HSE06 hybrid DFT gives MgAg2SnS4 (space group P-42m) a unit-cell parameter a of 5.656 Å, a length of lattice vector c of 6.004 Å, a density of 4.211 g/cc and an average distance from each atom to its closest neighbor of 2.457 Å.
r²SCAN+rVV10 predicts that monoclinic CrPdSe4 (space group P2/m, monoclinic) (spins alternating (010) planes) has a magnetic moment of 0.0 Bohr magnetons per atom.
HISS gives C5H5BrClN (space group Pca21) (remark: doubtful) a directional harmonic mean hole mass ⟨1/mh*⟩⁻¹ of 3.932 m_0.
vdW-DF-C09 predicts that ZrTiV3Pt (space group R3m) has a density of states within about 0.2 eV of the Fermi energy of 0.879 states/eV per atom.
rSCAN gives monoclinic CuNi (space group C2, monoclinic) (remark: doubtful) a spin polarization near EF of -54.28 %.
r2SCAN meta-GGA predicts that rhombohedral Ca2O6TaZr (space group R3, rhombohedral) has a ΔEf of -3.3 eV atom⁻¹.
r2SCAN meta-GGA gives In5PSb4 (space group Cmmm) a cell volume per atom of 28 Å^3/atom.
HSE06 hybrid DFT predicts that tetragonal Cu4Nb (space group I4/m, tetragonal) has a lowest zone-centre optic mode frequency (negative when imaginary) of 131.5 1/cm.
PET-OMat-S (machine-learned potential) gives tetragonal CoCu4Ni5 (space group P4/mmm, tetragonal) a Voigt–Reuss–Hill shear modulus of 74.02 GPa, a VRH-averaged elastic modulus E of 195.2 GPa, a C11 of 304.4 GPa, a C12 of 81.62 GPa, a C13 of 152.4 GPa and a C33 of 231.4 GPa.
PET-OMAD-S (machine-learned potential) gives trigonal Al2InN2P (space group P3m1, trigonal) a compression modulus of 120 GPa.
r2SCAN meta-GGA gives hexagonal As2CoZr2 (space group P63/mmc, hexagonal) a density of 7.454 g/cc, an average distance from each atom to its closest neighbor of 2.562 Å, a unit-cell parameter a of 3.996 Å, a length of lattice vector c of 12.61 Å and a ⟨d⟩ from the Co site to its 3 NNs of 2.307 Å.
MACE-MPA-0 (machine-learned potential) predicts that Ba4MgAgSn4 (space group Cm) (+2.25% shear strain between [100] and [010]) has a strain-induced change in total energy of 0.897 meV atom⁻¹ and a shearing stress of 0.363 GPa.
HSE06+D3(BJ) predicts that Po3Bi2 (space group R-3m) (remark: doubtful: it includes the strain energy of another functional's geometry) has a ΔEf of -0.1 eV atom⁻¹.
Measurements on unstrained MgTe (phase not stated) find a zone-centre TO phonon of 235 cm⁻¹ (300 K, Raman spectroscopy). DFT (PBEsol) gives zinc blende MgTe (+1% biaxial strain in the (110) plane, other dimensions held) (remark: without LO-TO splitting) a top zone-centre optical mode of 232 1/cm.
MACE-MPA-0 (machine-learned potential) gives Cr2Ru3Rh3Hg4 (space group Pmmm) a compression modulus of 149 GPa.
r2SCAN meta-GGA predicts that Mg8SeTe7 (space group Pmm2) (+3% uniaxial strain along [010]) has a CBM effective mass of 0.23 m_0.
r2SCAN meta-GGA gives monoclinic CaF6Mn (space group C2/m, monoclinic) a cell volume per atom of 15 Å^3/atom.
AM05 predicts that orthorhombic Al6CuIr2Pt3 (space group Cmmm, orthorhombic) has a density of states within about 0.4 eV of the Fermi energy of 0.266 states/eV per atom.
r²SCAN+D3(BJ)-ATM gives Sc4CdCu2Zn (space group R-3m) (+1.5% biaxial strain in the (0001) plane) a cell volume per atom of 19 Å^3/atom.
Experimentally, NiO3Se (Pnma) has an ordered moment of 2.11 μB (for Ni, 2.3 K, neutron powder diffraction). PBEsol+U predicts that orthorhombic NiO3Se (space group Pnma, orthorhombic) (remark: not the ground state) has a maximum spin magnetic moment on a single atom of 1.758 Bohr magnetons.
PET-OMat-S (machine-learned potential) predicts that tetragonal MgPb2Te4Zn (space group I-4, tetragonal) has a cell volume per atom of 40 Å^3/atom.
OFR2 predicts that Co7Sn (space group Fm-3m) has a cell volume per atom of 12 Å^3/atom.
HSE06 hybrid DFT predicts that tetragonal GaHf4Mo (space group P4/mcc, tetragonal) has a cell volume per atom of 20 Å^3/atom.
HSE06+D3 predicts that rhombohedral At2ClLa (space group R3m, rhombohedral) has a computed band gap Eg of 2.9 eV.
HSE12s+SOC gives hexagonal Hf2S (space group P63/mmc, hexagonal) a computed band gap Eg of 0.0 eV.
OFR2 gives hexagonal AuHfZn4 (space group P6/mmm, hexagonal) (-1.6% uniaxial strain along [0001]) a density of states within about 0.2 eV of the Fermi energy of 0.343 states/eV per atom.
Experimentally, LiFeO2 (tetragonal, I41/amd) has an ordered moment of 4.5 μB (for Fe, 77 K). DFT (PBEsol) predicts that LiFeO2 (space group I41/amd) (spins parallel) has a density of states within about 0.4 eV of the Fermi energy of 0.691 states/eV per atom, a spin polarization near EF of -52.80 % and a maximum spin magnetic moment on a single atom of 2.482 Bohr magnetons.
r²SCAN-L predicts that cubic H6Mg2Ru (space group Fm-3m, cubic) has a computed band gap Eg of 3.3 eV.
r2SCAN meta-GGA gives orthorhombic CoFe5Zn2 (space group Pbam, orthorhombic) a cell volume per atom of 12 Å^3/atom.
HSE06 hybrid DFT gives monoclinic CdCsP2Tl (space group C2/m, monoclinic) (on the lattice of CsCdInP2) a computed band gap Eg of 0.7 eV.
HSE12s gives cubic FeInRuV (space group F-43m, cubic) a Voigt–Reuss–Hill shear modulus of 111.3 GPa, a VRH-averaged elastic modulus E of 284.1 GPa, a C11 of 343.2 GPa, a C12 of 146.5 GPa, a C44 of 120.8 GPa and a Poisson's ratio (Voigt–Reuss–Hill average) of 0.277.
MACE-MPA-0 (machine-learned potential) gives CsTiS2 (space group R3m) a cell volume per atom of 24 Å^3/atom.